1. Sc₄Zn₃Ga (R3̄m): r2SCAN cell volume per atom 18 Å3/atom
2. NaLaZr2O6 (Imm2): r2SCAN+rVV10 cell volume per atom 13 Å3/atom
3. Ru₃ZnSi₂ (P3̄m1): r2SCAN cell volume per atom 13 Å3/atom
4. Pb₃TiO₅ (Pmmn): r2SCAN cell volume per atom 17 Å3/atom
5. chalcopyrite CuAlTe₂: r2SCAN cell volume per atom 27 Å3/atom
6. TmCd₂ (P6/mmm): r2SCAN cell volume per atom 23 Å3/atom [experimental value: TmCd2 (P-3m1): volume = 23.46 Å³/atom (diffraction)]
7. C₆N₄ (P4₂/mnm): HSE06 cell volume per atom 21 Å3/atom
8. YNi₄Cu₈ (I4/mmm): r2SCAN cell volume per atom 12 Å3/atom